1. Mo4O11 (P21/c): rev-vdW-DF2 (remark: has imaginary modes) atomic volume 15 Å³ per atom [measured: volume = 14.87 Å³/atom (diffraction)]
2. NiP3 (nickel triphosphide) (Im-3, #204): rev-vdW-DF2 atomic volume 15 Å³ per atom [measured: volume = 14.92 Å³/atom (diffraction)]
3. VCl2 (C2/m): rev-vdW-DF2 (remark: open d shells are described poorly without a U) atomic volume 21 Å³ per atom
4. Ni2P (P-62m): rev-vdW-DF2 atomic volume 11 Å³ per atom [measured: volume = 11.17 Å³/atom (diffraction)]
5. CsCl-type RhZn: rev-vdW-DF2 atomic volume 14 Å³ per atom
6. V4O7 (P-1): rev-vdW-DF2 (remark: open d shells are described poorly without a U) atomic volume 10 Å³ per atom [measured: volume = 9.82 Å³/atom (diffraction)]
7. A15 trivanadium silicide (Pm-3n, #223): rev-vdW-DF2 atomic volume 13 Å³ per atom [measured: volume = 13.03 Å³/atom (diffraction)]
8. α-rhombohedral boron: rev-vdW-DF2 atomic volume 7 Å³ per atom [measured: volume = 7.32 Å³/atom (diffraction)]
9. IrF4 (iridium tetrafluoride) (Fdd2, #43): rev-vdW-DF2 (remark: open d shells are described poorly without a U) atomic volume 13 Å³ per atom
10. B2 NiAl (Pm-3m): rev-vdW-DF2 atomic volume 12 Å³ per atom [measured: volume = 11.96 Å³/atom (diffraction)]
11. Rh2Zn11 (I-43m, #217): rev-vdW-DF2 atomic volume 14 Å³ per atom
12. B27 titanium monosilicide: rev-vdW-DF2 atomic volume 15 Å³ per atom
13. Nb5N6 (P63/mcm, #193): rev-vdW-DF2 atomic volume 11 Å³ per atom [measured: volume = 11.02 Å³/atom (diffraction)]
14. ZrF4 (zirconium fluoride) (P21/c, #14): rev-vdW-DF2 atomic volume 12 Å³ per atom [measured: ZrF4 (P42/m): volume = 12.04 Å³/atom (293 K, diffraction)]
15. IrF3 (R-3c): rev-vdW-DF2 atomic volume 12 Å³ per atom [measured: volume = 12.13 Å³/atom (diffraction)]
16. epsilon-dititanium nitride (P42/mnm, #136): rev-vdW-DF2 atomic volume 12 Å³ per atom [measured: volume = 12.37 Å³/atom (diffraction)]